[DFT (PBEsol)] tetragonal RuZr2BaGe in P4/nmm: density = 6.58 g/cm3, E_hull (compound itself excluded from the hull) = 157 meV/atom, DOS(E_F) = 0.93 per eV per atom
[DFT (r2SCAN)] orthorhombic Ni2Fe in Pmma: formation enthalpy = -0.12 eV atom⁻¹
[DFT (r2SCAN)] tetragonal Au5NiCa6 in P4/mmm, (113)-oriented surface, spin polarization neglected: surface formation energy = 0.70 J/m^2
[DFT (r2SCAN)] monoclinic Se6S in C2: average volume per atom = 29.0 Å3/atom
[DFT (r2SCAN)] RbAuO2 in Cmcm: formation enthalpy = -0.89 eV atom⁻¹
[r2SCAN+U+rVV10] CuGa3O5 in C2/m: density = 6.10 g/cm3, E_hull (compound itself excluded from the hull) = 14 meV/atom
[DFT (r2SCAN)] orthorhombic GaPt3Co2 in Cmmm (remark: the magnetic order is undecided): magnetization M = 0.78 μB/atom
[DFT (r2SCAN)] triclinic RuBi6O12 in P-1: magnetization M = 0.00 μB/atom
[DFT (r2SCAN)] Be3Al2Si6O18 beryl: bulk modulus K = 186 GPa; vs experimental value: bulk modulus 176 GPa (beryl, single crystal, 298 K, adiabatic)
[the study of a defect (r2SCAN, against HSE06's band edges, with one trapped carrier's self-interaction removed)] tetragonal In2Tl2K2RbI7 in I4/mmm, H interstitial defect (H_i): E_form (mid-gap Fermi level, growth conditions favoring the defect) = 1.52 eV
[DFT (r2SCAN)] orthorhombic lead aluminate in Ama2, (100)-oriented surface: E_vac − E_VBM = 6.42 eV
[DFT (r2SCAN)] LiSr2Mg2GaN4 in P21/m: average volume per atom = 13.7 Å3/atom
[hybrid DFT (HSE06)] triclinic Al2HgTeSe3 in P1: theoretical E_g^dir = 2.18 eV, theoretical band gap in the presence of spin-orbit coupling = 2.04 eV
[DFT (r2SCAN)] rhombohedral CsRb2Cu3As2O8 in R-3m, (01-15)-oriented surface (remark: may be polar): surface formation energy = 0.49 J/m^2
[DFT (PBEsol)] hexagonal Pd3Nb in P63/mmc, (30-31)-oriented surface: surface formation energy = 2.17 J/m^2
[DFT (r2SCAN)] triclinic Hf8O15 in P1: average volume per atom = 11.5 Å3/atom
[hybrid DFT (HSE06)] triclinic La5CaSi12ON21 in P1: theoretical E_g^dir = 4.43 eV, density = 4.61 g/cm3, E_hull (compound itself excluded from the hull) = 21 meV/atom
[DFT (r2SCAN)] Gd2NH in R-3m, (0001) surface: surface formation energy = 0.66 J/m^2
[DFT (r2SCAN)] monoclinic W7OsBa16O40 in Cm (remark: the magnetic order is undecided): maximum atomic magnetic moment μ_max = 0.77 Bohr magnetons, saturation magnetization = 0.02 T, energy gain of the FM state over the most stable alternative spin configuration = 0.0 meV per magnetic atom
[DFT (r2SCAN)] Be5Sb2Te4 in I41/amd: r2SCAN-calculated ε_inf = 8.12
[r2SCAN+rVV10] hexagonal LaTeF in P63/mmc: bulk modulus K = 76 GPa
[r2SCAN+rVV10] triclinic Bi5K5Te4S6 in P-1: modulus of rigidity (G) = 21 GPa, E = 54 GPa
[hybrid DFT (HSE06)] tetragonal Cd4TeSeS2 in I-42m: theoretical energy gap = 1.59 eV
[r2SCAN+D4] β′-diarsenic tritelluride: average volume per atom = 28.9 Å3/atom; vs experimental value: As2Te3 (C2/m): volume 28.25 Å³/atom (diffraction)